* CuAu-ordered AlGaAs2 in P-4m2, +1.5% biaxial strain in the (110) plane: GW (G₀W₀@LDA) calculated band-gap energy 1.1 eV
* RbLaS2 in R-3m, +1.6% uniaxial strain along [0001]: DFT (PBE) calculated band-gap energy 2.6 eV [observed: RbLaS2 (R-3m): band gap 3.84 eV (doped, band edge in photoluminescence excitation)]
* tetragonal Ga4P3As in P-4m2, No. 115, ε_biax = -2.4% in the (001) plane: DFT (PBEsol) calculated band-gap energy 1.1 eV [observed: GaP0.75As0.25 (alloy, F-43m): band gap 2.12 eV (300 K, indirect, single-crystal epitaxial film, optical measurement)]
* rhombohedral CuAlNI in R3m, No. 160: MS2 calculated band-gap energy 0.0 eV
* MnTe in P63/mmc, +2% uniaxial strain along [11-20]: HSEsol (remark: not the ground state) calculated band-gap energy 0.0 eV [observed: MnTe (P63/mmc): band gap 1.3 eV (roughly, an indirect gap, at liquid-helium temperature, on a bulk sample)]
* SrO2 in I4/mmm, at 4 GPa: DFT (PBEsol) calculated band-gap energy 2.7 eV
* La2YAl3O9 in P-3m1, +1.6% uniaxial strain along [11-20]: DFT (r2SCAN) calculated band-gap energy 3.6 eV
* anatase hafnia in I41/amd, No. 141: GW (G₀W₀@PBEsol) calculated band-gap energy 6.4 eV [observed: HfO2 (phase not stated): band gap 5.8 eV (approximate)]
* SnGeO4 in Cmmm, +1.5% biaxial strain in the (001) plane, other dimensions held: revPBE calculated band-gap energy 0.8 eV
* trigonal Zn2PCl in P3m1, No. 156, (0001) biaxial strain, ε_∥ = +3%, ε_⊥ = 0: hybrid DFT (HSE06) calculated band-gap energy 0.6 eV
* tetragonal Ga3As2Bi in I-4m2, No. 119: DFT-LDA calculated band-gap energy 0.0 eV
* cinnabar mercury telluride in P3121, No. 152: revPBE calculated band-gap energy 0.3 eV [observed: HgTe (zincblende, F-43m): band gap 0.0 eV (298 K, zero-gap, direct)]
* monoclinic Co3Ni5Si8 in Pm, No. 6, +2% uniaxial strain parallel to [001]: DFT (PBE) calculated band-gap energy 0.0 eV
* tetragonal SnSi4Ge5 in I-4m2, No. 119, ε_biax = -2.4% in the (001) plane: hybrid DFT (HSE06) (remark: doubtful: the step to a band edge, which was taken from another method's bands, may not hold here) calculated band-gap energy 0.7 eV
* orthorhombic CuTaS3 in Pnma, No. 62, (001) biaxial strain, ε_∥ = +2%, ε_⊥ = 0: DFT (PBEsol) calculated band-gap energy 0.5 eV [observed: CuTaS3 (Pnma): optical gap 1.0 eV (roughly, at an unstated temperature, by diffuse reflectance, on a powder)]
* ZrS2 in P42/nmc: mBJ calculated band-gap energy 1.4 eV [observed: ZrS2 (P-3m1): band gap 1.78 eV (single crystal, optical absorption)]
* tetragonal MoWO6 in P4mm, No. 99, -2.4% uniaxial strain parallel to [110]: HSE06@PBE (remark: doubtful: the cells may differ in a second way, such as a distortion that only some of them made, so their differences needn't come from the stated change) calculated band-gap energy 1.3 eV
* orthorhombic titanium orthosilicate (TiSiO4) in Cmmm, No. 65, -1.5% uniaxial strain parallel to [100]: r2SCAN0 calculated band-gap energy 3.8 eV
* calcite-type vanadium borate: DFT (PBE) calculated band-gap energy 0.0 eV
* rhombohedral CaZnC2O6 in R-3, No. 148: GW (G₀W₀@PBEsol) calculated band-gap energy 6.8 eV
* tetragonal GeSi5 in I-4m2, No. 119, (001) biaxial strain, ε_∥ = -2.25%, ε_⊥ = 0: GFN1-xTB (tight binding) calculated band-gap energy 0.3 eV
* Ba2ZrSnO6 in P4/mmm, +2.4% biaxial strain in the (110) plane: HSE06@PBE calculated band-gap energy 4.8 eV [observed: unstrained BaZr0.5Sn0.5O3 (alloy, Pm-3m): band gap 4.2 eV (UV-vis diffuse reflectance at room temperature)]
* trigonal WMoS3Se in P3m1, No. 156, +6.75% [1-100]/[11-20] shear strain: GW (G₀W₀@LDA) (remark: doubtful) calculated band-gap energy 1.2 eV
* tetragonal Cu2NiPbS4 in I-4, No. 82, +1.6% axial strain along [001] at fixed cross-section: revTPSS calculated band-gap energy 0.0 eV
* CsCl-type iron rhodium: SCAN calculated band-gap energy 0.0 eV
* CuZn2I6, sheet: DFT (PBE) calculated band-gap energy 0.0 eV
* MgZnSi2N4 in Pc, +1.8% shear strain between [010] and [001]: HSE06@PBE calculated band-gap energy 4.8 eV
* tetragonal YSc2InN4 in I-4m2, No. 119: hybrid DFT (HSE06) calculated band-gap energy 1.8 eV
* orthorhombic HfSi2C3 in Cmc21, No. 36: PBE0@PBE calculated band-gap energy 1.4 eV
* SiO2 in P6222: hybrid DFT (HSE06) calculated band-gap energy 7.3 eV [observed: SiO2 (phase not stated): band gap 9.0 eV (indirect)]
* MnSO4 in Cmcm, spins alternating (001) planes: DFT (PBE) calculated band-gap energy 2.6 eV
* 2H-tungsten diselenide, ε_biax = +1.2% in the (0001) plane: GW (G₀W₀@PBE) (remark: doubtful) calculated band-gap energy 1.6 eV [observed: unstrained WSe2 (layer-type, P63/mmc): band gap 1.2 eV]